DFT results

## rutile-type WO2
PBE+U results
density of states within about 0.2 eV of the Fermi level: 0.254 states/eV per atom

## Cs2Ba2Cl3I3 (space group Pmmm)
DFT-PBE results
theoretical smallest direct gap: 3.756 eV

## Sr3AsCl3 (space group Pm-3m)
DFT-PBEsol results
formation energy: -2.1 eV/atom

## Li2TaNbO6 (space group R3), +0.8% uniaxial strain along [0001]
DFT-PBE results
remark: doubtful
electron effective mass: 1.41 m_e

## Sr2CuO2I2, sheet, +0.5% biaxial strain in its plane
DFT-PBE results
mean distance to the nearest neighbour: 2.593 Å
height between the outermost atoms: 6.857 Å
shortest distance from I to its first shell of neighbours: 3.379 Å
longest distance from I to its first shell of neighbours: 3.429 Å

## R8 Si (space group R-3)
WC results
volume: 18 Å³/atom
observed: Si (Fd-3m): volume = 20.02 Å³/atom (diffraction)

## CdZnGa4O8 (space group F-43m), -1.2% uniaxial strain along [110]
DFT-PBEsol results
remark: doubtful
hole mass (harmonic mean over directions): 1.905 m_e

## KPbCl3 (space group Pm-3m)
vdW-DF-cx results
bulk modulus: 29 GPa